{"formula": "Ta2Ni9Cu", "sg": "C2/m", "xc": "DFT (r2SCAN)", "ratio of the second-largest to the largest principal plasma energy": 0.85, "solar absorptance of a flat surface [%]": 38, "T_vis (daylight, 10 nm thick film) [%]": 21, "Q_LSP (−ε′/ε″) at 633 nm": 0.12, "reflectivity R(λ = 633 nm) [%]": 59, "ΔR between polarizations at 633 nm [points]": 6}
{"formula": "monoclinic Ge2TeSe", "sg": "Pm", "xc": "r2SCAN+rVV10", "average volume per atom [Å³/atom]": 25.5}
{"formula": "rhombohedral Mg4ZnSe5", "sg": "R3m", "case": "temperature: 300, grain: 20, mass of: Zn, mass: 112.4", "xc": "Boltzmann equation in r2SCAN+rVV10, with Zn's mass set to 112.4", "orientationally averaged lattice thermal conductivity κ_lat with boundary scattering in 20 nm grains and the mass of one element changed (r²SCAN-BTE, T = 300 K) [W/m·K]": 2.94}
{"formula": "CrP2O7", "sg": "P21", "xc": "HSE06, on the structure from r2SCAN", "ε_inf": 3.62}
{"formula": "rhombohedral KPt2S3", "sg": "R-3m", "xc": "r2SCAN+rVV10", "maximum acousto-optic figure of merit M2 for longitudinal waves [10⁻¹⁵ s³/kg]": 90.47, "maximum Brillouin figure of merit n⁷p²/(ρv) [10⁻⁹ m² s/kg]": 1810, "pressure derivative of the average refractive index (dn/dP) [10⁻³ per GPa]": 28.12, "maximum stress-optic constant C [per TPa]": 47.16}
{"formula": "monoclinic AgSbCl4", "sg": "P2/c", "xc": "r2SCAN+rVV10", "average volume per atom [Å³/atom]": 26.9}
{"formula": "monoclinic CaY2Te4", "sg": "P2/m", "xc": "AMSET without the carriers' screening of phonons (r2SCAN's bands fitted to HSE06's, with spin-orbit coupling)", "polar optical phonon (POP) fraction of intrinsic hole scattering at 600 K [%]": 98, "p-type power factor anisotropy at 600 K (AMSET, best-axis peak over worst-axis value at the same doping)": 1.9, "p-type PF_max (AMSET, best axis, 600 K) [μW/(cm K²)]": 8.0, "AMSET electrical conductivity at 600 K for a hole concentration of 10¹⁹ cm⁻³ [S/cm]": 27, "μp from AMSET at 600 K and 10¹⁹ holes/cm³ [cm²/Vs]": 17}
{"formula": "β-SnS", "case": "(010)-oriented surface", "xc": "r2SCAN+rVV10", "IP [eV]": 4.33, "observed": "SnS (Pnma): ionisation energy 4.71 eV (single crystal, 300 K, XPS)"}
{"formula": "Zr4NbN4", "sg": "I4/m", "xc": "DFT (r2SCAN)", "net magnetization [μ_B/atom]": 0.00}
{"formula": "trigonal In3Te2", "sg": "P-3m1", "xc": "G₀W₀@r2SCAN", "band narrowing at EF from r2SCAN to G0W0 [%]": -3, "occupied quasiparticle bandwidth from one-shot GW on r2SCAN [eV]": 7.76, "quasiparticle residue ZF at the Fermi surface in G₀W₀ starting from r2SCAN": 0.709}
{"formula": "monoclinic CsSbSe2", "sg": "P2_1/c", "xc": "r2SCAN+rVV10", "average volume per atom [Å³/atom]": 35.2, "observed": "volume 35.65 Å³/atom (diffraction)"}
{"formula": "LuGaO3", "sg": "P63cm", "case": "temperature: 300, mass of: Lu, mass: 70.0", "xc": "Boltzmann equation in r2SCAN, with Lu's mass set to 70", "share of κ_lat due to interband phonon tunnelling at 300 K (r2SCAN, Boltzmann equation, mass substitution on one element) [%]": 5.05, "four-phonon scattering fraction for heat-carrying modes at 300 K from the Boltzmann transport equation with r2SCAN and an altered atomic mass for one element [%]": 2.7, "phonon mean free path at 50% cumulative lattice thermal conductivity at 300 K (BTE, r2SCAN, one element's mass changed) [nm]": 119.8, "κph,a (300 K, r2SCAN BTE, modified mass for one atomic species) [W/m·K]": 14.21, "b-axis lattice thermal conductivity at 300 K (BTE, r2SCAN) with the atomic mass of one element changed [W/m·K]": 14.21, "κL along c at 300 K (r2SCAN BTE, mass of one atomic species changed) [W/m·K]": 19.18}